Task: estimate the PBEsol result for CdGa2O4 (P-42m) (+1.2% biaxial strain in the (001) plane) (remark: without LO-TO splitting).
Answer: highest zone-center phonon frequency 656 cm⁻¹

Task: estimate the PBEsol result for Cr6ZnSi (P4/mmm, No. 123) (remark: doubtful; without LO-TO splitting).
Answer: highest zone-center phonon frequency 376 cm⁻¹

Task: estimate the r²SCAN result for SrAuSn2Si (I4mm, No. 107) (remark: without LO-TO splitting).
Answer: highest zone-center phonon frequency 335 cm⁻¹

Task: estimate the PET-OMAD-S (machine-learned potential) result for lonsdaleite Si (under biaxial strain of +2% in the (11-20) plane, other dimensions fixed) (remark: without LO-TO splitting).
Answer: highest zone-center phonon frequency 483 cm⁻¹
As measured, unstrained Si (4-layer polytype, P63/mmc) has a highest zone-centre phonon of 516 cm⁻¹ (powder, Raman at room temperature).

Q: What does r²SCAN+D3(BJ)-ATM give for K3Ta2BiO9 (P-3m1, No. 164) (remark: without LO-TO splitting)?
A: The highest zone-center phonon frequency is 893 cm⁻¹.

Q: What does SevenNet-l3i5 (machine-learned potential) give for Pb4SSe2Te (R3m) (remark: without LO-TO splitting)?
A: The highest zone-center phonon frequency is 195 cm⁻¹.

Q: What does r²SCAN give for ScInAlN3 (P3m1, No. 156) (at p = 2 GPa) (remark: without LO-TO splitting)?
A: The highest zone-center phonon frequency is 690 cm⁻¹.

Task: estimate the r²SCAN result for ZrHfNbN3 (P3m1, No. 156) (under biaxial strain of -2.25% in the (0001) plane, other dimensions fixed) (remark: without LO-TO splitting).
Answer: highest zone-center phonon frequency 575 cm⁻¹

Task: estimate the HSE06+D3 result for C3S2 (Cmce, No. 64) (at p = 1 GPa) (remark: without LO-TO splitting).
Answer: highest zone-center phonon frequency 2236 cm⁻¹

Task: estimate the PET-MAD-S 1.6 (machine-learned potential) result for InGa3Sb4 (P3m1) (remark: without LO-TO splitting).
Answer: highest zone-center phonon frequency 217 cm⁻¹

Q: What does PET-OMAD-S (machine-learned potential) give for In2GaBSb4 (Pmm2) (remark: without LO-TO splitting)?
A: The highest zone-center phonon frequency is 491 cm⁻¹.

Q: What does r²SCAN give for FePdNi4 (F-43m, No. 216) (remark: without LO-TO splitting)?
A: The highest zone-center phonon frequency is 422 cm⁻¹.

Task: estimate the HSE06 result for CN (Pnnm, No. 58) (under biaxial strain of -4.5% in the (010) plane, other dimensions fixed) (remark: without LO-TO splitting).
Answer: highest zone-center phonon frequency 1565 cm⁻¹
Measurements on unstrained CN (Pbca) find a highest zone-centre phonon of 2340 cm⁻¹ (20 K, Raman spectroscopy).

Task: estimate the LDA result for Sn2Si2CGe3 (Pmm2, No. 25) (remark: without LO-TO splitting).
Answer: highest zone-center phonon frequency 500 cm⁻¹

Q: What does HISS give for AgZnVO4 (I-4, No. 82) (+0.8% (100) biaxial strain) (remark: without LO-TO splitting)?
A: The highest zone-center phonon frequency is 925 cm⁻¹.

Q: What does r²SCAN give for 4H-ZnS (+1.2% strain applied along the [11-20] axis) (remark: without LO-TO splitting)?
A: The highest zone-center phonon frequency is 339 cm⁻¹.
In experiments on unstrained ZnS (F-43m), the highest zone-centre phonon is 277 cm⁻¹ (Raman scattering at room temperature).

Task: estimate the HSE06 result for Hf4PdPt3Ge4 (P-43m, No. 215) (same cell size and shape as Ti4PdPt3Ge4) (remark: without LO-TO splitting).
Answer: highest zone-center phonon frequency 260 cm⁻¹

Q: What does HSE06+D3 give for LiH4WNS4 (I-4) (remark: without LO-TO splitting)?
A: The highest zone-center phonon frequency is 3418 cm⁻¹.

Q: What does PBEsol give for Ti4PtPd (P4/mmm, No. 123) (remark: without LO-TO splitting)?
A: The highest zone-center phonon frequency is 325 cm⁻¹.

Task: estimate the PET-OMAD-S+D3(BJ) (machine-learned potential) result for Mg2Hg3Zn3Se8 (P3m1, No. 156) (remark: without LO-TO splitting).
Answer: highest zone-center phonon frequency 321 cm⁻¹

Q: What does PBEsol give for SrCuZn2In (Imm2, No. 44) (remark: without LO-TO splitting)?
A: The highest zone-center phonon frequency is 188 cm⁻¹.

Task: estimate the rVV10 result for InSiTe3 (P-31m, No. 162) (-2.4% strain applied along the [1-100] axis) (remark: without LO-TO splitting).
Answer: highest zone-center phonon frequency 455 cm⁻¹

Q: What does r²SCAN give for MgCdSe2 (P-4m2) (remark: without LO-TO splitting)?
A: The highest zone-center phonon frequency is 314 cm⁻¹.

Task: estimate the PET-MAD-S 1.6 (machine-learned potential) result for Ga2Al3P2Sb3 (R3m, No. 160) (remark: without LO-TO splitting).
Answer: highest zone-center phonon frequency 386 cm⁻¹